When orthorhombic silicon carbide [Imm2] ((001)-plane biaxial strain: -1.5%) is calculated with DFT-PBE, the lattice constant a is 3.063 Å, the lattice constant b is 15.11 Å, the lattice constant c is 4.653 Å, the density is 3.092 g/cm³, the mean distance to the nearest neighbour is 1.765 Å and the shortest distance from C to its first shell of neighbours is 1.615 Å. In the lab, unstrained SiC (α, P63mc) shows a density of 3220 kg/m³ (298 K).

We ran DFT-PBEsol on orthorhombic ordered Hf1.5Zr1.5AlN [Amm2] and found that its lattice constant a is 8.879 Å, its lattice constant b is 3.311 Å, its lattice constant c is 11.37 Å, its density is 8.856 g/cm³, its mean distance to the nearest neighbour is 2.357 Å and its shortest distance from N to its first shell of neighbours is 2.203 Å.

We ran PET-OMat-S (machine-learned potential) on tetragonal Mg2PdAg [P4/mmm] ((110)-plane biaxial strain: +1.2%) and found that its volume is 18 Å³/atom.

We ran DFT-PBE on tetragonal SnPbSi6 [P-42m] (remark: doubtful) and found that its elastic constant C44 is 51.64 GPa, its Poisson's ratio (Hill average) is 0.251, its longitudinal speed of sound in a polycrystal is 5.299 km/s, its transverse speed of sound in a polycrystal is 3.056 km/s and its elastic Debye temperature is 348.5 K.

When hexagonal diamond silicon [P6_3/mmc] is calculated with GW (G₀W₀@LDA), the calculated band gap is 1.0 eV. In the lab, Si (P63/mmc) shows a band gap of 1.2 eV (4-layer polytype, optical transmission).

When InAl3Sb2As2 [Amm2] (on the lattice of GaAl3Sb2As2) is calculated with PBE0, the calculated smallest direct gap is 1.759 eV.

When trigonal Pb3Si3CGe5 [P3m1] is calculated with optB88-vdW, the formation energy is 0.4 eV/atom.

When rhombohedral ordered NaCl0.5Br0.5 [R-3m] is calculated with DFT-PBEsol, the volume is 24 Å³/atom.

When monoclinic ordered WGe0.8Si1.2 [Cm] ((001)-plane biaxial strain: -2%) is calculated with DFT-PBEsol, the longest distance from Ge to its first shell of neighbours is 2.748 Å and the strain normal to the (001) plane is 0.816 %.

We ran PBE+D3(BJ) on hexagonal AlB3P4 [P-6m2] and found that its density is 2.167 g/cm³, its mean distance to the nearest neighbour is 1.980 Å, its lattice constant a is 3.430 Å and its mean distance from the P site to its 3 nearest neighbours is 1.980 Å.

We ran hybrid DFT (HSE06) on rhombohedral GaAlNP [R3m] (under 5 GPa) and found that its calculated band gap is 0.0 eV.

When monoclinic ordered Si3.5Ge0.5C3 [Cm] is calculated with r2SCAN+D3(BJ), the density of states within about 0.4 eV of the Fermi level is 0.109 states/eV per atom.